Calculated properties

According to HSE06@PBE, LiBeP in P4/nmm, no. 129 (+1.5% uniaxial strain along [001], other dimensions held) has a theoretical band-gap energy of 1.86 eV. According to DFT-r2SCAN, Ta₂Mo₂CN₃ in Pm, no. 6 has an E_form of -0.82 eV per atom. At the DFT (LDA) level, LiHfIrSi in F-43m (remark: without LO-TO splitting) shows a highest phonon wavenumber at q = 0 (without LO–TO splitting) of 426 cm⁻¹. At the DFT-HSE06 level, In5AsSb4 in R3m (on the lattice of Ga5AsSb4) shows a theoretical band-gap energy of 0.35 eV. According to DFT-PBEsol, ordered W₀.₅Mo₀.₅Pt in Pmmm, no. 47 (on the lattice of WMoRh2) has a density of states within about 0.2 eV of the Fermi energy of 0.925 states/eV per atom, a free-carrier plasma energy averaged over all directions of 6.014 eV and a (ρλ)_avg over directions of 7.014 10⁻¹⁶ Ω m². According to DFT-r2SCAN, ZrMoN in P4/nmm, no. 129 (+1% uniaxial strain along [110]) has a resistivity ρ at 300 K of 19.8 μΩ-cm. According to DFT-r2SCAN, Ga5P3As2 in Cm (at 3 GPa) has a theoretical band-gap energy of 1.63 eV. In the lab, GaAs0.4P0.6 (alloy, F-43m) at ambient pressure shows a band gap of 2.1 eV (300 K). According to DFT-r2SCAN, Cs₂LiIrCl₆ in Fm3̄m, no. 225 (remark: without LO-TO splitting) has a highest phonon wavenumber at q = 0 (without LO–TO splitting) of 317 cm⁻¹. At the r²SCAN+D3(BJ)-ATM level, CaNb2O6 in C2/m shows a mean electronic dielectric constant ε∞ of 3.962 and an orientationally averaged refractive index in the long-wavelength limit of 1.990. Experiment gives CaNb2O6 (fersmite, Pbcn) a refractive index of 2.18 (single crystal, greatest principal value). At the DFT-HSE06 level, Hf₃Si₄C₇ in R3m, no. 160 shows an effective mass of electrons of 0.66 m₀. At the vdW-DF-C09 level, Ba2Ca2Au4As3P in Cm (remark: doubtful: it includes the strain energy of another functional's geometry) shows a mixing enthalpy with respect to P3̄m1 BaCaAu₂As₂ and P3̄m1 BaCaAu₂P₂ of 2.023 meV/atom. At the DFT-PBEsol level, WAu₆Sn in P4/mmm, no. 123 shows an elastic constant C33 of 160.8 GPa, an elastic constant C44 of 26.15 GPa, a Poisson's ratio (Hill) of 0.442, a polycrystalline longitudinal elastic wave velocity vl of 3.219 km s⁻¹, a shear sound speed (polycrystalline) of 1.035 km s⁻¹ and a ΘD (elastic) of 134.9 K. According to vdW-DF3-opt2, Ge₇C in Cm, no. 8 has a volume of 20.1 Å^3/atom. According to DFT-r2SCAN, Rb₄H₄TeSSe₂ in Cm, no. 8 has a static k value of 6.2. At the DFT-PBEsol level, rock-salt HfN in Fm3̄m, no. 225 shows a density of states within about 0.4 eV of the Fermi energy of 0.298 states/eV per atom. According to r²SCAN+D4, Cd₂InPN₄ in Pmn2₁, no. 31 (on the lattice of Mg2InPN4) has a softest optical mode frequency at q = 0 (negative if unstable) of 60.23 cm⁻¹. At the HSE12s+SOC level, CaLaPd₂As₂ in P3̄m1, no. 164 (+3.6% uniaxial strain along [11-20]) shows a density of states within about 0.2 eV of the Fermi energy of 0.229 states/eV per atom and a tension-positive uniaxial stress of 4.010 GPa. According to HLE17, CaPb2Te3 in Immm has a mh* (harmonic average over directions) of 0.226 m₀. At the MACE-MPA-0 (machine-learned potential) level, Zr2CoSi2 in Immm (on the lattice of Zr2PdSi2) shows a softest optical mode frequency at q = 0 (negative if unstable) of 117.1 cm⁻¹. At the HISS level, Ti₃BC₃ in P4/mmm, no. 123 (on the lattice of Sc3BC3) shows a theoretical band-gap energy of 0.00 eV. According to DFT-PBEsol, Ga₄Al₃N₇ in R3m, no. 160 has an orientationally averaged refractive index in the long-wavelength limit of 2.311 and a Δn (ne − no) of -0.010. According to DFT-r2SCAN, Sr₂GeO₄ in I4/mmm, no. 139 has an ω_max(Γ) of the simulation cell of 756.6 cm⁻¹. At the OFR2 level, LuNiAs in P6₃/mmc, no. 194 shows an E_form of -1.04 eV per atom. At the r²SCAN0 level, CaBi₂ZrO₆ in R3, no. 146 shows a theoretical minimum direct energy gap of 5.439 eV.